Computed values

Compound & Space group & System & Method & Calculated Eg (direct) [eV] & expt. \\
\hline
ordered Ge0.125Si0.875 & Cm & at the lattice parameters of SnSi7 & optB86b-vdW & 0.949 & - \\
SnBr2 & C2/m & - & r2SCAN+rVV10 & 2.293 & SnBr2 (Pnma): band gap = 3.4 eV \\
MgLuAlO4 & Imma & uniaxial strain ε = -1% along [010] & r2SCAN50 & 8.506 & - \\
ordered In0.8Ga0.2Sb & Imm2 & -1.2% biaxial strain parallel to (001) & DFT-HSE06 & 0.315 & unstrained In0.8Ga0.2Sb (alloy, F-43m): band gap = 0.23 eV (polycrystal, 300 K, electrical and optical) \\
ordered In0.5Ga0.5P & Cmmm & P = 3 GPa & B1WC & 1.933 & In0.5Ga0.5P (alloy, F-43m) at ambient pressure: band gap = 1.98 eV \\
InAl5As3Sb3 & P3m1 & -1.5% biaxial strain parallel to (11-20) & SCAN & 0.664 & - \\
ordered SnS0.8Se0.2 & I4/mmm & at the lattice parameters of Pb5S4Se & HISS & 0.360 & SnS0.8Se0.2 (alloy, orthorhombic, Pnma): smallest direct gap = 1.2 eV (film, UV-Vis transmission) \\
B3NP2 & Imm2 & - & HLE17 & 2.007 & - \\
MgVAsO2F8 & Cm & - & GW (G0W0 from r2SCAN) & 6.452 & - \\
Ba2ZnO3 & Immm & - & DFT-HSE06 & 3.637 & - \\
YNbO4 & Cmmm & - & Hartree-Fock & 12.48 & YNbO4 (C2/c): band gap = 4.1 eV \\
BeZn3S4 & R3m & uniaxial strain ε = +1.6% along [1-100] & DFT-HSE06 & 3.761 & - \\
InAl3P3As & Pmm2 & - & r2SCAN+D4 & 1.861 & - \\
MgZn2S3 & P3m1 & - & PBEsol+SOC & 2.189 & - \\
InAl2P2As & P3m1 & on the lattice of GaAl2P2As & rSCAN & 2.552 & - \\
ZnInAlS4 & I-4 & -3% biaxial strain in the (100) plane & DD-RSH-CAM & 3.819 & - \\